## Li3Zn2SbO6 [C2/m]
HSE06 hybrid DFT results
remark: without LO-TO splitting
ω_max(Γ): 653 1/cm

## spinel Mg2GeO4
r2SCAN meta-GGA results
phonon frequency with the largest IR intensity: 404 1/cm
band strength A of the most intense infrared absorption: 2412 km/mol per formula unit
total integrated infrared absorption intensity per unit volume: 60.87 km/mol per Å³
IR intensity ratio I_max/ΣI: 57 %
frequency of the highest optical mode at q = 0 neglecting LO–TO splitting: 771 1/cm
experimental value: highest zone-centre phonon = 777 cm⁻¹ (powder, Raman)

## Ca4HfN4 [No. 2]
HSE06 hybrid DFT results
valence-band DOS effective mass md* from HSE06: 2.92 m₀
valence-band Nv*K* at the HSE06 level: 1.2
mh* in the lightest direction (HSE06): 1.45 m₀
HSE06-calculated hole mass mh along the highest-mass direction: 8.75 m₀
smallest HSE06 direct gap between the top two valence bands near the band edge: 0.10 eV
assured hole complexity factor calculated with the HSE06 hybrid functional: 1.2

## GaSbO4 [No. 14], element: Ga
harmonic phonons in HSE06 (as a correction to r2SCAN's) results
lowest ω_opt(Γ) from HSE06 (< 0 if imaginary): 139 1/cm
HSE06 highest zone-center phonon frequency without the non-analytical correction: 820 1/cm
HSE06 frequency of the lowest cell-doubling zone-boundary mode (imaginary modes shown as negative): 96 1/cm
largest imaginary phonon frequency (HSE06, given as negative, 0 if none): 0 1/cm
HSE06 maximum phonon frequency ω_max: 821 1/cm
average phonon frequency (HSE06): 411 1/cm

## Ti3V2Ge3 [No. 193], (10-11) face
r2SCAN meta-GGA results
specific surface energy: 2.20 J m-2

## BaCdSbF [P4/nmm], temperature: 300, mass of: Cd, mass: 65.4
Boltzmann equation in r2SCAN+rVV10, with Cd's mass set to 65.4 results
κl,avg (300 K, BTE, r2SCAN, mass of one element modified): 2.87 W m-1 K-1
largest eigenvalue of κ_lat (r2SCAN, phonon BTE, T = 300 K, one element's mass altered): 3.28 W m-1 K-1
lattice thermal conductivity along the least conductive direction at 300 K (BTE, r2SCAN, one element's atomic mass modified): 2.05 W m-1 K-1
lattice thermal conductivity anisotropy κ_max/κ_min at 300 K with one element's mass changed (BTE, r2SCAN): 1.60
r2SCAN BTE isotope-pure κph at T = 300 K, averaged over directions, with one element assigned a different mass: 2.88 W m-1 K-1
average phonon linewidth-to-frequency ratio at 300 K from the r2SCAN Boltzmann transport equation with the mass of one element modified: 2.41 %

## scheelite-type ScVO4 [I41/a]
r2SCAN meta-GGA results
shear modulus G: 52 GPa
Young's modulus: 143 GPa

## TiNb5C4 [No. 12]
phonons alone in r2SCAN, at 300 K results
r2SCAN electron mean free path at 300 K, including any spin-orbit correction: 5.8 nm
phonon-limited electrical resistivity at 300 K (r2SCAN, including any spin-orbit correction): 40.02 micro-ohm cm

## CaFeF5 [No. 14]
r2SCAN+U results
lowest Γ-point optical phonon frequency across both magnetic orders: 53 1/cm
spin-phonon frequency shift Δω at Γ: 6 1/cm

## YAgIn2 [No. 123]
r2SCAN meta-GGA results
net magnetic moment μ: 0.00 μB per atom

## Sc4In2O9 [No. 165]
HSE06 hybrid DFT results
theoretical smallest direct band-gap energy Eg,dir: 5.47 eV
bandgap calculated with spin–orbit coupling (SOC): 5.46 eV
density: 5.11 g/cc
energy relative to competing phases: 46 meV atom⁻¹

## YTaGe [No. 129]
DFT (PBEsol) results
average volume per atom: 20.5 Å³ per atom

## Cu3Mg2SbO6 [R-3c]
r2SCAN meta-GGA results
average volume per atom: 11.8 Å³ per atom

## Cu2MgSiSe2S2 [No. 5]
AMSET without the carriers' screening of phonons (r2SCAN's bands fitted to HSE06's, with spin-orbit coupling) results
relative contribution of polar optical phonons to electron scattering in the pure crystal at 600 K: 94 %
AMSET n-type PF_best/PF_worst at 600 K and the optimal doping for the best axis: 1.0
n-type PF_max at 600 K (AMSET, best axis): 5.4 μW/(cm K²)
AMSET n-type conductivity at 600 K for n = 10¹⁹ cm⁻³: 127 S/cm
electron mobility at n = 10¹⁹ cm⁻³ and 600 K (AMSET): 79 cm²/(V s)

## garnet-type Ca3Ga2Ge3O12
HSE06, on the structure from r2SCAN, of the electrons alone, at long wavelengths results
HSE06 refractive index: 1.830
Δn (HSE06): 0.000
experimental value: refractive index = 1.846 (at 589 nm)

## CdBeSe2 [No. 33]
r2SCAN meta-GGA results
lattice contribution to the thermal conductivity at 300 K, maximized over direction (Boltzmann equation, r2SCAN functional): 7.06 W m-1 K-1

## Ta3Te4Se2 [No. 12]
r2SCAN+rVV10 results
density: 8.81 g/cc
energy relative to competing phases: 9 meV atom⁻¹
atomisation energy per atom: 5.08 eV per atom
electronic density of states at the Fermi level N(EF): 0.34 per eV per atom

## MnPtF6 [No. 148]
r2SCAN meta-GGA results
largest local moment: 4.07 μB
net magnetization: 0.00 T
energetic preference for ferromagnetism over the lowest-lying alternative ordering: -14 meV per magnetic atom

## Ag4CdIn [No. 216], (210) face
r2SCAN meta-GGA results
remark: perhaps lowered by a distortion
specific surface energy: 0.70 J m-2

## AgV2O6 [No. 2]
HSE06 hybrid DFT results
theoretical band gap Eg: 1.63 eV

## HgCd2Se3 [No. 9]
AMSET without the carriers' screening of phonons (r2SCAN's bands fitted to HSE06's, with spin-orbit coupling) results
μe (AMSET, 600 K): 237 cm²/(V s)
AMSET-calculated power factor (PF) at 600 K, maximised over electron concentration: 3.4 μW/(cm K²)
n-type Seebeck coefficient S (10¹⁹ cm⁻³, 600 K, AMSET): -110 μV K⁻¹
maximum n-type thermoelectric figure of merit at 600 K for an assumed κL: 0.18
μe (AMSET, 600 K, second-best axis): 234 cm²/(V s)
inverse electron lifetime due to polar phonons in the impurity-free crystal at 600 K: 75.6 per ps

## YAlC [No. 63], (021) face
r2SCAN meta-GGA results
work function Φ: 2.88 eV

## InTeS [No. 4]
r2SCAN+rVV10 results
net magnetic moment μ: 0.00 μB per atom

## SiSe [No. 62]
r2SCAN+rVV10 results
density: 4.06 g/cc
energy relative to competing phases: 404 meV atom⁻¹
atomisation energy per atom: 3.73 eV per atom